Q: What does DFT-LDA give for a (110)-oriented film of In1 Sb1 (about 9 Å thick)?
A: The theoretical electronic band gap is 0.82 eV.

Task: estimate the DFT-LDA result for Cd3 Hg2 S2 Te3 [Cm, No. 8].
Answer: atomic volume 29.1 Å³/atom

Q: What does PET-OMAD-S (machine-learned potential) give for a neutral C antisite on the N site in C1 N1 Nb2 [P3̄m1, No. 164] (36-atom cell, from the pure elements)?
A: The defect formation enthalpy ΔHf is 1.66 eV.

Q: What does HSE06@PBE give for Al1 Ga1 P1 Sb1(112̄0) [R3m, No. 160] (4.1 Å film)?
A: The theoretical Eg^dir is 2.340 eV.

Task: estimate the RPBE result for Fe2CoNiB4 [Pm].
Answer: D(E) averaged from about 0.4 eV below to about 0.4 eV above EF 0.543 states/eV per atom, spin polarisation in the vicinity of the Fermi level -41.11 % and largest local spin magnetic moment μ_spin 0.824 μ_B

Q: What does revTPSS give for a neutral Sn vacancy (site 2 of 2) in Ge6 Si1 Sn5 [P31m, No. 157] (36-atom cell, from the pure elements) (remark: doubtful: it includes the strain energy of another functional's geometry)?
A: The defect formation enthalpy ΔHf is 1.62 eV.

Task: estimate the DFT (PBEsol) result for Hf1 N2 Ti1(110) [P4/mmm, No. 123] (4.4 Å film).
Answer: mean distance to the closest neighbouring atom 2.111 Å, slab thickness d between the centres of the outermost atoms 2.311 Å and minimum distance between any two atoms 2.088 Å

Q: What does DFT-LDA give for ZrTiO4 [I41/a]?
A: The atomic volume is 10.3 Å³/atom.

Task: estimate the DFT (PBEsol) result for Ni4MnAl3 [Im-3m] (remark: not the ground state).
Answer: ΔH_mix relative to NiAl (Pm3̄m) and NiMn (Pm3̄m) -16.15 meV atom⁻¹ and polycrystalline Poisson's ratio ν (Hill average) 0.320

Experiment gives Al0.5In0.5N (alloy, wurtzite, P63mc) an optical gap of 2.56 eV (film, sputtered on sapphire, degenerate n-type 10^20-10^21 cm-3, Burstein-Moss shifted).
Q: What does HSE06@PBE give for InAlN2 [P3m1]?
A: The theoretical electronic band gap is 2.05 eV.

Q: What does rev-vdW-DF2 give for Sn2Ge2Se3Te [Pm]?
A: The atomic volume is 27.0 Å³/atom.

Q: What does PBEsol+D3(BJ) give for a sheet of Sn3S5Se [Cm] (1 layer) (remark: doubtful)?
A: The CBM depth below vacuum is 5.08 eV.

Task: estimate the DFT (PBEsol) result for Heusler VCo₂Sn(110) (6.3 Å film).
Answer: surface energy γ 1.77 J m⁻²

Task: estimate the PET-MAD-S 1.6 (machine-learned potential) result for Al4 Cu1 Rh1 [I422, No. 97].
Answer: formation energy -0.43 eV per atom

Task: estimate the optB88-vdW result for YInSc4Al4N10 [P-1].
Answer: electron effective mass 0.45 m₀

Task: estimate the DFT (PBEsol) result for Al1 Au1(001) [Pnma, No. 62] (12.5 Å film).
Answer: mean distance to the closest neighbouring atom 2.577 Å, slab thickness d between the centres of the outermost atoms 11.01 Å and minimum distance between any two atoms 2.545 Å

Q: What does DFT (r2SCAN) give for TaMo [Pm-3m]?
A: The D(E) averaged from about 0.4 eV below to about 0.4 eV above EF is 0.654 states/eV per atom, the unscreened plasma energy averaged over polarisation directions is 8.189 eV and the direction-averaged resistivity scaling figure of merit (ρ0λ) is 6.819 10⁻¹⁶ Ω m².

Q: What does DFT (PBEsol) give for epsilon-Au₃In(100) (7.1 Å film)?
A: The E_vac − EF is 4.87 eV.

Task: estimate the DFT-LDA result for SiGe3S4Se4 [P1].
Answer: atomic volume 23.5 Å³/atom

Experiment gives bulk Te1 Zn1 (F-43m) a band gap of 2.29 eV (298 K).
Task: estimate the HSE06@PBE result for Te1 Zn1(110) (15.0 Å film).
Answer: theoretical Eg^dir 2.513 eV

Q: What does DFT-LDA give for a Ge substitutional on Al (site 1 of 6) in Al12 Nb1 Ta2 W1 [Pmmm, No. 47] (1 in 24) (remark: doubtful: it includes the strain energy of another functional's geometry)?
A: The ΔE_sub is 0.68 eV.

Q: What does PET-MAD-S 1.6 (machine-learned potential) give for ferroelectric LiNbO₃(112̄0) [R3c, No. 161] (5.2 Å film)?
A: The surface energy γ is 1.04 J m⁻².

Task: estimate the rev-vdW-DF2 result for a Bi substitutional on S (next to 3 Nb) in Hf1 Nb1 S4 [P3̄m1, No. 164] (25% Bi).
Answer: D(E) averaged from about 0.4 eV below to about 0.4 eV above EF 0.426 states/eV per atom

Task: estimate the LAK result for a S substitutional on B (site 1 of 2) in B8 Sc3 Y1 [P6/mmm, No. 191] (1 in 16).
Answer: D(E) averaged from about 0.4 eV below to about 0.4 eV above EF 0.253 states/eV per atom